{"compound": "Pt2Pu", "space_group": "Fd-3m", "method": "DFT (r2SCAN)", "formation energy from the elements [eV atom⁻¹]": -1.03, "observed": "formation enthalpy = -190 kJ/mol (298 K, Knudsen effusion mass spectrometry)"}
{"compound": "ordered Ta0.5Nb0.5C", "space_group": "R-3m", "system": "(10-14) slab", "method": "DFT (r2SCAN)", "adsorption energy of intact NH3 (r²SCAN) [eV]": -0.86}
{"compound": "S3Sc4", "space_group": "Cmmm", "method": "DFT (r2SCAN)", "formation energy from the elements [eV atom⁻¹]": -1.81}
{"compound": "MgHgZn2Se4", "space_group": "I-42m", "system": "(110) surface", "method": "r²SCAN+rVV10", "surface energy [J m-2]": 0.50}
{"compound": "SeSi3Te2", "space_group": "P-3m1", "method": "r²SCAN+rVV10", "formation energy from the elements [eV atom⁻¹]": 0.22}
{"compound": "Ba8O24PbZn15", "space_group": "Fmm2", "system": "(001) slab", "method": "DFT (r2SCAN)", "surface energy [J m-2]": 0.59}
{"compound": "Co4Ge7Ti4", "space_group": "I4/mmm", "method": "DFT (PBEsol)", "crystallographic density Dx [g cm⁻³]": 7.65, "formation energy with respect to competing phases [meV per atom]": -13, "total DOS at the Fermi energy [per eV per atom]": 0.61}
{"compound": "zinc orthotitanate (Zn2TiO4)", "space_group": "I-42d", "method": "hybrid DFT (HSE06)", "calculated smallest valence-to-conduction band separation at the same k-point [eV]": 5.00, "observed": "Zn2TiO4 (cubic inverse spinel, Fd-3m): optical gap = 3.56 eV (direct Tauc plot, phase assigned within multiphase powder, diffuse reflectance Tauc plot)"}
{"compound": "Cu12Ni5Sr2", "space_group": "R-3m", "system": "point defect H_i", "method": "DFT (r2SCAN)", "binding energy of a single interstitial H atom [eV]": 0.06, "volume change on inserting one H atom [Å3]": 3.3, "net spin moment change of the simulation cell after inserting one hydrogen atom [μB]": 0.16}
{"compound": "Cs16Cu15LiSe16", "space_group": "C2/m", "method": "HSEsol", "average volume per atom [Å³ per atom]": 32.5}
{"compound": "Ag2CeSi2", "space_group": "I4/mmm", "system": "(112) slab", "method": "DFT (r2SCAN)", "surface energy [J m-2]": 1.18}
{"compound": "MoNiP3W", "space_group": "C2/m", "system": "(100) slab", "method": "DFT (r2SCAN)", "remark": "on the Ni4P side of (100), S next to Ni and P, H to P", "r2SCAN dissociative adsorption energy of H2S (adjacent fragments) [eV]": -1.23}
{"compound": "BiLiNd", "space_group": "Pnma", "method": "r²SCAN+rVV10", "average volume per atom [Å³ per atom]": 25.5}
{"compound": "CaOZr3", "space_group": "Cmcm", "method": "DFT (r2SCAN)", "average volume per atom [Å³ per atom]": 22.9}
{"compound": "BMn6Si2", "space_group": "P-62m", "method": "DFT (r2SCAN)", "particle elongation (Gibbs–Wulff construction)": 1, "Wulff shape flatness": 1.024, "Wulff area ratio A_{hkl}/A_total for the dominant form [%]": 39, "area-weighted mean surface energy from the Wulff construction [J m-2]": 1.95, "E_form (5 nm NP) [eV atom⁻¹]": -0.122, "ECS sphericity": 0.96}
{"compound": "molybdenum ditelluride (MoTe2)", "space_group": "P63/mmc", "system": "(0001) slab", "method": "r²SCAN+rVV10", "electron affinity χ from a semilocal functional [eV]": 4.08, "semilocal IP [eV]": 4.70, "observed": "ionisation energy = 4.9 eV ((0001) face, photoemission); MoTe2 (P63/mmc): electron affinity = 4.14 eV (film, 5.6 nm, UPS valence edge combined with the Tauc gap)"}
{"compound": "Bi14Te13S8", "space_group": "R3", "method": "r²SCAN+rVV10", "B0 [GPa]": 31}
{"compound": "CuPS5Ti", "space_group": "P-1", "method": "the study of doping limits (r²SCAN+rVV10, against HSE06's band edges)", "CBM energy minus n-type Fermi-level pinning energy [eV]": -0.31, "p-type Fermi-level pinning energy above the valence-band maximum [eV]": 0.14}
{"compound": "C3Cr2Sm2", "space_group": "C2/m", "method": "DFT (r2SCAN)", "formation energy from the elements [eV atom⁻¹]": -0.29}
{"compound": "BaAlBO4", "space_group": "Cm", "system": "N on O's site", "method": "r²SCAN, against HSE06's band edges", "defect donor level below the conduction band edge [eV]": 4.71, "energy depth of the deepest N-related level [eV]": 2.61, "acceptor level above the VBM [eV]": 2.61}
{"compound": "ThZr2Fe9", "space_group": "R-3m", "method": "DFT (r2SCAN)", "crystallographic density Dx [g cm⁻³]": 8.46, "formation energy with respect to competing phases [meV per atom]": 4, "cohesive energy [eV atom⁻¹]": 5.05, "total DOS at the Fermi energy [per eV per atom]": 0.54}
{"compound": "Ba4CN4", "space_group": "Pnma", "method": "DFT (r2SCAN)", "average volume per atom [Å³ per atom]": 22.0}
{"compound": "ordered Mg0.5Zn0.5Ag", "space_group": "Fm-3m", "system": "(110) slab", "method": "DFT (r2SCAN)", "remark": "on (110), O next to Mg, H to Ag", "DFT-r2SCAN reaction barrier for H2O dissociation from the adsorbed molecular precursor [eV]": 1.02, "DFT-r2SCAN reaction barrier for H2O dissociation starting from the free molecule and clean surface [eV]": 0.30, "H2O dissociation TS energy (r2SCAN) [eV]": 0.296}
{"compound": "Cd2MgTe3", "space_group": "Cc", "method": "r²SCAN with spin-orbit coupling", "VB-edge spin splitting Δv from r2SCAN [meV]": 0.000, "r2SCAN k-linear spin-splitting coefficient at the VBM [eV Å]": 0.05, "Rashba contribution to the spin texture at the valence band edge (r2SCAN) [%]": 60, "fraction of the valence-band-edge spin texture along a single axis (r2SCAN) [%]": 93, "overall single-axis fraction of the VBM spin texture (r2SCAN) [%]": 64}
{"compound": "O6Sc3Y", "space_group": "Ia-3", "method": "hybrid DFT (HSE06)", "calculated smallest valence-to-conduction band separation at the same k-point [eV]": 5.48, "calculated band gap including spin-orbit coupling [eV]": 5.43, "crystallographic density Dx [g cm⁻³]": 4.22, "formation energy with respect to competing phases [meV per atom]": 33}
{"compound": "Cl2PSc2", "space_group": "P-3m1", "method": "r²SCAN+rVV10", "formation energy from the elements [eV atom⁻¹]": -2.16}
{"compound": "barium trisulfide (BaS3)", "space_group": "P-421m", "system": "(101) slab", "method": "G0W0@r²SCAN, with the vacuum from r²SCAN", "remark": "about 1.3 eV more on a face of like energy", "G0W0 ionization potential [eV]": 5.65, "EA (G0W0) [eV]": 2.62}
{"compound": "Br3H4NPb", "space_group": "Pnma", "method": "r²SCAN+rVV10", "crystallographic density Dx [g cm⁻³]": 4.52, "formation energy with respect to competing phases [meV per atom]": 8, "cohesive energy [eV atom⁻¹]": 3.15}
{"compound": "FeGe15Hf24", "space_group": "Imm2", "system": "dilute Fe dopant", "method": "DFT (r2SCAN)", "remark": "with the Fe on Hf", "dissolution energy of the dopant [eV]": 0.91, "dopant solution energy at the solubility limit [eV]": 1.05, "solute misfit volume ΔV [Å3]": -7.5, "solute-vacancy binding energy [eV]": 0.43}
{"compound": "Li2W2O7", "space_group": "P-1", "method": "hybrid DFT (HSE06)", "calculated band gap [eV]": 5.13, "observed": "optical gap = 4.03 eV (powder, absorption onset in UV-Vis diffuse reflectance)"}
{"compound": "Mn2SiS4", "space_group": "Pnma", "method": "DFT (PBEsol)", "average volume per atom [Å³ per atom]": 18.3, "observed": "volume = 20.00 Å³/atom (diffraction)"}
{"compound": "ordered MgTe0.75Se0.25", "space_group": "Pmn21", "method": "r²SCAN+rVV10", "donor level depth EC − ED (hydrogenic model) [meV]": 58.7, "effective donor Bohr radius aD [Å]": 17.1, "ε_static (point-charge screening)": 7.2}